{"compound": "GaTe", "system": "sheet, on the lattice of GaSe", "method": "GGA-PBEsol", "average electron effective mass [mₑ]": 0.27}
{"compound": "BaNCSCl", "space_group": "P21/m", "method": "SevenNet-l3i5 (machine-learned potential)", "volume per atom [A^3/atom]": 24.5, "measured": "volume = 23.32 Å³/atom (diffraction)"}
{"compound": "SnSi5C4Ge2", "space_group": "P3m1", "method": "PET-OMat-S (machine-learned potential)", "volume per atom [A^3/atom]": 14.5}
{"compound": "BiSb3Se4Te2", "space_group": "Pm", "system": "biaxially strained by +1.5% in the (001) plane", "method": "TPSS", "remark": "doubtful: the gap is so narrow that the bands may be inverted", "average electron effective mass [mₑ]": 0.12}
{"compound": "Zn7S4Se3", "space_group": "R3m", "method": "GGA-PBE", "volume per atom [A^3/atom]": 21.8}
{"compound": "Ga6AlP7 (gallium aluminum phosphide)", "space_group": "R3m", "system": "+1% axial strain in the [11-20] direction", "method": "GGA-PBE", "volume per atom [A^3/atom]": 21.0}
{"compound": "GaAl6N7 (gallium aluminum nitride)", "space_group": "R3m", "system": "biaxially strained by +3% in the (0001) plane, cell otherwise fixed", "method": "GGA-PBEsol", "average electron effective mass [mₑ]": 0.25}
{"compound": "TaVO5 (tantalum vanadium oxide)", "space_group": "Pm", "method": "LDA", "hole eff. mass (directional harmonic avg.) [mₑ]": 1.784}
{"compound": "LuCr2Fe10", "space_group": "Immm", "method": "GGA-PBE", "largest on-site spin moment [Bohr magnetons]": 2.350}
{"compound": "Zr2NbN3 (zirconium niobium nitride)", "space_group": "Immm", "system": "in the Ti2NbN3 lattice", "method": "GGA-PBE", "N(E) within ~0.2 eV of E_F [states/eV per atom]": 0.313}
{"compound": "Re2Si (rhenium silicide)", "space_group": "P63/mmc", "method": "GGA-PBEsol", "formation enthalpy [eV per atom]": 0.23}
{"compound": "HfTiC2 (hafnium titanium carbide)", "space_group": "Pmmn", "method": "GGA-PBE", "formation enthalpy [eV per atom]": -0.95}
{"compound": "BaSrHfTiO6", "space_group": "Pmm2", "system": "biaxially strained by -1.5% in the (001) plane", "method": "GLLB-SC", "calculated direct band gap [eV]": 5.104}
{"compound": "Bi3SbTe6", "space_group": "Pm", "system": "+2.4% axial strain in the [100] direction", "method": "optB88-vdW", "calculated band gap E_g [eV]": 0.28}
{"compound": "MgCdS2 (magnesium cadmium sulfide)", "space_group": "P3m1", "method": "WC", "calculated direct band gap [eV]": 1.967}
{"compound": "SrNi2Ge2 (strontium nickel germanide)", "space_group": "I4/mmm", "system": "P = 9 GPa", "method": "GGA-PBE", "(V − V_0)/V_0 [%]": -9.011}
{"compound": "Ti4FeS8 (titanium iron sulfide)", "space_group": "F-43m", "method": "r²SCAN", "remark": "doubtful: it includes the strain energy of another functional's geometry", "formation enthalpy [eV per atom]": -1.39}
{"compound": "GaAlO3 (gallium aluminum oxide)", "space_group": "P21", "system": "-0.75% axial strain in the [100] direction", "method": "GGA-PBEsol", "volume per atom [A^3/atom]": 13.8}
{"compound": "InGaScAlO6", "space_group": "Cm", "system": "biaxially strained by +2.4% in the (001) plane", "method": "GGA-PBEsol", "strain energy E_s [meV per atom]": 11.88, "half-trace of the in-plane stress tensor (compression negative) [GPa]": 6.831}
{"compound": "SnWO5 (tin tungsten oxide)", "space_group": "Pmn21", "system": "P = 3 GPa", "method": "SevenNet-l3i5 (machine-learned potential)", "volume per atom [A^3/atom]": 14.4}
{"compound": "SiGe", "space_group": "R3m", "system": "biaxially strained by +0.8% in the (0001) plane", "method": "GGA-PBEsol", "remark": "without LO-TO splitting", "top zone-centre optical mode [cm⁻¹]": 453, "measured": "Si0.5Ge0.5 (diamond-type random alloy, Fd-3m): highest zone-centre phonon = 490 cm⁻¹ (film, 300 K, Raman scattering)"}
{"compound": "Pd", "space_group": "Fm-3m", "method": "LDA", "B_0 [GPa]": 232, "measured": "bulk modulus = 180.8 GPa (298 K, isothermal)"}
{"compound": "MgCu2VO4", "space_group": "P-6m2", "system": "-1% biaxial strain in the (0001) plane", "method": "GGA-PBE", "remark": "doubtful", "perpendicular strain ε_⊥ along the (0001) normal [%]": 1.179}
{"compound": "alpha-GeSe", "space_group": "Pnma", "method": "rev-vdW-DF2", "volume per atom [A^3/atom]": 23.6, "measured": "volume = 22.91 Å³/atom (diffraction)"}
{"compound": "Al-Ru compound Al2Ru", "space_group": "P-3m1", "method": "GGA-PBEsol", "lowest Γ-point phonon frequency excluding acoustic modes (imaginary reported as negative) [cm⁻¹]": 171.3}
{"compound": "Bi-Pb compound Bi3Pb", "space_group": "Cm", "method": "GGA-PBE", "calculated band gap E_g [eV]": 0.00}
{"compound": "W2Si", "space_group": "I4/mcm", "method": "GGA-PBEsol", "volume per atom [A^3/atom]": 14.3}
{"compound": "Li2HOCl", "space_group": "Pnma", "system": "biaxially strained by -1.2% in the (001) plane", "method": "HSE06@PBE", "calculated direct band gap [eV]": 7.013}
{"compound": "TiBiSc2O6 (titanium bismuth scandium oxide)", "space_group": "R3", "method": "GGA-PBE", "crystal density [g/cm3]": 5.780, "average nearest-neighbor distance ⟨d_NN⟩ [Å]": 2.056, "lattice constant a [Å]": 5.500, "c lattice constant [Å]": 14.57, "⟨d_NN⟩ (Sc site, 6-fold coordination) [Å]": 2.155}
{"compound": "Ru", "system": "biaxially strained by -1% in the (0001) plane", "method": "CHGNet 0.3.0 (machine-learned potential)", "strain energy E_s [meV per atom]": 2.689, "half-trace of the in-plane stress tensor (compression negative) [GPa]": -3.195}
{"compound": "PbSe (lead selenide)", "system": "two-dimensional crystal", "method": "GGA-PBEsol", "calculated band gap E_g [eV]": 2.05}
{"compound": "EuCu3Si7", "space_group": "R-3c", "method": "PBE+U", "magnetic moment [μ_B/atom]": 0.64}